| Crystal | Space group | Case | Theory | Computed band gap [eV] | measured |
|---|---|---|---|---|---|
| indium gallium oxide In3GaO6 | R3 | - | HSE06@PBE | 2.92 | - |
| In3Se2S | Cm | +1.5% biaxial strain in the (001) plane | PBE+D4 | 0.16 | - |
| PbSnO3 | Amm2 | - | r2SCAN+rVV10 | 1.43 | PbSnO3 (Fd-3m): band gap 2.8 eV (powder, UV-vis diffuse reflectance) |
| tin silicide Sn3Si7 | I-4m2 | +1.5% uniaxial strain along [001] | GGA-PBEsol | 0.00 | - |
| AlAsO4 | I-4 | +1.6% biaxial strain in the (001) plane, other dimensions held | HSE06@PBE | 6.30 | - |
| barium lead tin oxide BaPbSn2O6 | Amm2 | +1% biaxial strain in the (001) plane, other dimensions held | HSE | 2.45 | - |
| Cu2ZnSiTe4 | I-42m | at 4 GPa | revPBE | 0.37 | Cu2ZnSiTe4 (tetragonal, I-42m) at ambient pressure: band gap 1.47 eV |
| yttrium thallium bromide YTlBr4 | Cmmm | +0.75% uniaxial strain along [001] | HSE06@PBE | 3.97 | - |